DFT results

Q: What does HSE03 give for beta-silicon nitride [#176] (starting from the P63 structure)?
A: The computed band gap is 5.50 eV.
When Si3N4 (amorphous) is measured, the band gap is 5.0 eV (stoichiometric).

Q: What does LDA give for InScO3 [#194]?
A: The atomic volume is 12.3 Å³ per atom.

Q: What does GGA-PBE give for Hf2ZrNbN4 [#65]?
A: The density of states within about 0.2 eV of the Fermi energy is 0.364 states/eV per atom.

Task: estimate the LDA result for MoReS2Se2 [#8] (-1.6% [010] uniaxial strain).
Answer: density of states within about 0.4 eV of the Fermi energy 0.376 states/eV per atom

Q: What does LDA give for Ni2Al [#164] (+4.5% [11-20] uniaxial strain)?
A: The density of states within about 0.2 eV of the Fermi energy is 0.480 states/eV per atom, the strain energy Es is 4.358 meV/atom and the σ_uniaxial (tensile > 0) is 5.237 GPa.

Task: estimate the GGA-PBEsol result for 1T-FeCl2 [P-3m1] (started as C2/m) (remark: doubtful: it includes the strain energy of another functional's geometry).
Answer: formation energy per atom -0.75 eV per atom
Measurements on FeCl2 (R-3m) find a formation enthalpy of -1.181 eV/atom (298 K, review of thermochemical data).

Q: What does MACE-MPA-0 (machine-learned potential) give for ScInGa2O6 [R3]?
A: The modulus of rigidity (Hill average) is 74.49 GPa, the E_Hill is 196.0 GPa, the C11 is 299.3 GPa, the C12 is 145.8 GPa, the C13 is 113.2 GPa and the C33 is 262.1 GPa.

Q: What does rVV10 give for Ge2VBiS5 [#156]?
A: The net magnetization is 0.22 μB/atom.

Q: What does r²SCAN give for Ta2TiAl9 [#69]?
A: The density of states within about 0.4 eV of the Fermi energy is 0.252 states/eV per atom.

Task: estimate the GGA-PBEsol result for Co3GeSnS2 [R-3m] (spins alternating (0001) planes).
Answer: atomic volume 14.0 Å³ per atom

Task: estimate the r²SCAN+rVV10 result for B1 lead sulfide (initial symmetry R3m).
Answer: bulk modulus B 61 GPa
In the lab, it shows a bulk modulus of 62.8 GPa (rocksalt (B1)).

Q: What does MACE-MPA-0 (machine-learned potential) give for MgCd2SnO4 [P3m1]?
A: The min. optical phonon freq. at Γ (imag. as negative) is 26.65 cm-1.

Q: What does GGA-PBEsol give for La3Ni2B2N3 [#139] (+1.2% isotropic strain within the (001) plane)?
A: The density of states within about 0.2 eV of the Fermi energy is 0.352 states/eV per atom, the strain energy Es is 2.989 meV/atom and the half-trace of the in-plane stress tensor (compression negative) is 2.937 GPa.

Q: What does PBE+U give for KScTi2O6 [#25]?
A: The hole conductivity effective mass (directional harmonic mean) is 2.181 m_0.

Q: What does GGA-PBEsol give for InGa3P3As [#156]?
A: The atomic volume is 22.0 Å³ per atom.

Task: estimate the LDA result for GaAl2P3 [#156].
Answer: min. optical phonon freq. at Γ (imag. as negative) 81.27 cm-1 and ⟨ε∞⟩ 9.074

Task: estimate the rev-vdW-DF2 result for YGe2InTe5 [#156] (-3% equibiaxial strain in (0001), other strain components zero).
Answer: strain energy Es 17.76 meV/atom and half-trace of the in-plane stress tensor (compression negative) -3.262 GPa

Q: What does PBE+D3 give for a two-dimensional structure of ordered In0.5Ga0.5Te?
A: The min. optical phonon freq. at Γ (imag. as negative) is 37.34 cm-1.

Task: estimate the MACE-MPA-0 (machine-learned potential) result for Hg6S4SeTe [#156].
Answer: modulus of rigidity (Hill average) 13.16 GPa, E_Hill 35.73 GPa, C11 59.37 GPa, C12 34.81 GPa, C13 28.93 GPa and C33 72.31 GPa

Task: estimate the MACE-MPA-0 (machine-learned potential) result for AgVS3 [#161].
Answer: formation energy per atom -0.37 eV per atom

Q: What does PET-OMAD-S+D3(BJ) (machine-learned potential) give for alpha-sodium disulfide (+1% isotropic strain within the (0001) plane)?
A: The strain energy Es is 0.973 meV/atom and the half-trace of the in-plane stress tensor (compression negative) is 0.724 GPa.

Task: estimate the r²SCAN result for cubic cesium lead chloride [#221].
Answer: computed smallest valence-to-conduction band gap at the same k-point 2.471 eV

Task: estimate the GGA-PBEsol result for CaHgGeSb2 [P-6m2] (-0.8% biaxial strain in the (0001) plane).
Answer: density of states within about 0.2 eV of the Fermi energy 0.580 states/eV per atom

Q: What does r²SCAN+D4 give for Bi3Te2Se [#156] (remark: doubtful: it includes the strain energy of another functional's geometry)?
A: The formation energy per atom is -0.26 eV per atom.

Q: What does rSCAN give for rocksalt niobium carbide?
A: The formation energy per atom is -0.72 eV per atom.
Experiment gives NbC (Fm-3m) a formation enthalpy of -33.7 kcal/mol, or -0.731 eV/atom (B1, 298 K).

Task: estimate the PET-OMAD-S (machine-learned potential) result for ordered Ta0.6Nb0.4C [#12].
Answer: bulk modulus B 295 GPa

Task: estimate the PET-OMat-S (machine-learned potential) result for LuYCo4 [#216] (-1% [110] uniaxial strain).
Answer: strain energy Es 0.374 meV/atom and σ_uniaxial (tensile > 0) -0.813 GPa

Q: What does MACE-MPA-0 (machine-learned potential) give for Ba2BiSbO6 [R-3] (+1.6% biaxial strain in the (10-10) plane)?
A: The atomic volume is 16.5 Å³ per atom.
As measured, unstrained Ba2BiSbO6 (R-3) has a volume of 15.66 Å³/atom (diffraction).

Task: estimate the r²SCAN result for CsRbZrF6 [P-3m1] (+0.75% uniaxial strain along [1-100]) (remark: doubtful).
Answer: me* 4.36 m_0

Q: What does r²SCAN give for orthorhombic chromium monoboride (+1% [010] uniaxial strain)?
A: The density of states within about 0.2 eV of the Fermi energy is 0.609 states/eV per atom, the mean Fermi velocity ⟨vF⟩ is 3.592 10⁵ m/s, the strain energy Es is 1.485 meV/atom and the σ_uniaxial (tensile > 0) is 5.491 GPa.

Q: What does optB88-vdW give for TaZrS3Te [#156] (at the lattice parameters of TaMoS3Te)?
A: The density of states within about 0.2 eV of the Fermi energy is 0.743 states/eV per atom.

Task: estimate the PET-OMAD-S (machine-learned potential) result for In4BAsSb4 [R-3m].
Answer: formation energy per atom 0.22 eV per atom